DFT results

With RPBE, we obtain for PdSb (F-43m, cubic) a cell volume per atom of 28.0 Å³/atom. When PdSb (P63/mmc) is measured, the volume is 20.10 Å³/atom (diffraction).

With DFT (PBE), we obtain for AgAu₇ (Pmmm, orthorhombic) (+1.5% axial strain along [001] at fixed cross-section) a Fermi-level density of states of 0.287 states/eV per atom.

With DFT (PBEsol), we obtain for Ag₃Co₃Fe₂ (P4mm, tetragonal) a density of states N(E) averaged over approximately EF ± 0.2 eV of 0.764 states/eV per atom, a spin polarisation near the Fermi level of -54.90 % and a largest on-site spin moment of 2.865 μ_B.

Calculations on Ti8CN3 (P2/m) (at 12 GPa) with DFT (PBEsol) yield a density of states N(E) averaged over approximately EF ± 0.4 eV of 0.511 states/eV per atom.

With PET-MAD-S 1.6 (machine-learned potential), we obtain for TaW₂TiSi₄ (Pmm2, orthorhombic) (remark: doubtful: it relaxed to a cell whose proportions differ from the given one's by over 8%) a ΔEf of -0.21 eV/atom.

With DFT-LDA, we obtain for Y₂BAlN₄ (Pmm2, orthorhombic) a ΔEf of -1.17 eV/atom.

Calculations on Hf3V2S2Se8 (P3m1) with vdW-DF-cx yield a density of states N(E) averaged over approximately EF ± 0.4 eV of 0.401 states/eV per atom, a spin polarisation near the Fermi level of 64.77 % and a largest on-site spin moment of 1.337 μ_B.

Calculations on SnGe (P3m1) (-1% biaxial strain in the (0001) plane) with HSE03 yield a computed band gap Eg of 0.00 eV.